The (010) face of TaNb₃AsP₃ in Cm, #8 (6.7 Å film) was studied in DFT-PBE, where its theoretical band gap equals 0.00 eV. Within rVV10, ordered ZrBr₃.₅Cl₀.₅ in P1, #1 is found to have a theoretical band gap of 2.70 eV. Within DFT-HSE06, the (001) face of diamond cubic Si (6.8 Å film, hydrogen-capped) is found to have a theoretical band gap of 2.41 eV. Experimentally, bulk Si (diamond cubic, Fd-3m) has a band gap of 1.1 eV. Sr₂HfZrO₆ in P4/mmm, #123 was studied in PBE+D3(BJ), where its theoretical band gap equals 3.56 eV. SrCa₂F₆ in C2/m, #12 was studied in DFT-HSE06, where its theoretical band gap equals 9.00 eV. Within DFT-PBEsol, LuAlO3 in R3c is found to have a theoretical band gap of 5.08 eV. SnSb₂Te₄ in C2/m, #12 was studied in DFT-PBE, where its theoretical band gap equals 0.00 eV. Within DFT-PBEsol, SrC₂-I is found to have a theoretical band gap of 1.56 eV. The (112̄0) face of ordered Sc₀.₅In₀.₅N in R3̄m, #166 (6.5 Å film) was studied in DFT-PBEsol, where its theoretical band gap equals 0.39 eV. Ba2HfZrS6 in P4/mmm was studied in DFT-PBE, where its theoretical band gap equals 0.59 eV. anti-K2NiF4-type Ca₄P₂O was studied in r2SCAN+rVV10, where its theoretical band gap equals 1.58 eV. A sheet of In5GaTe2Se4 was studied in DFT-PBE, where its theoretical band gap equals 1.13 eV. Within DFT-PBE, the (112̄0) face of PrHg₂ in P6/mmm, #191 (5.1 Å film) (remark: not the ground state) is found to have a theoretical band gap of 0.00 eV. Within DFT (LDA), a sheet of epsilon-GaTe in P-6m2 (2 layers) is found to have a theoretical band gap of 0.83 eV. In experiments on GaTe (C2/m), the band gap is 1.67 eV (nanostructure, 4 layers, room-temperature photoluminescence peak). The (100) face of HfGeO₄ in Cmmm, #65 (6.6 Å film) was studied in DFT-PBE, where its theoretical band gap equals 1.54 eV. The (112̄0) face of MgCdZn₂O₄ in P3m1, #156 (4.9 Å film) was studied in DFT (LDA), where its theoretical band gap equals 1.59 eV. Within HSE06@PBE, the (112̄0) face of RbLuOS in R3m, #160 (7.4 Å film) is found to have a theoretical band gap of 3.39 eV. delafossite CuInO₂ in R3̄m, #166 was studied in DFT (LDA), where its theoretical band gap equals 0.38 eV. Within WC, ScBiSb2Se3Te3 in Pm is found to have a theoretical band gap of 0.79 eV. Within PBE0@PBE, SiSSe in P1, #1 is found to have a theoretical band gap of 4.25 eV. The (110) face of HfTiGe₂Si₂ in F222, #22 (10.9 Å film) was studied in DFT (LDA), where its theoretical band gap equals 0.00 eV. A (111) surface slab of Fe₃Ni (about 8 Å thick, with Pt for the outermost Fe) was studied in DFT-PBE, where its theoretical band gap equals 0.00 eV. Within DFT-r2SCAN, the (100) face of Sc₂Ni₂In in P4/mbm, #127 (10.6 Å film) is found to have a theoretical band gap of 0.00 eV. ordered Na₀.₅Li₀.₅H in P4/mmm, #123 was studied in DFT-HSE06, where its theoretical band gap equals 4.74 eV.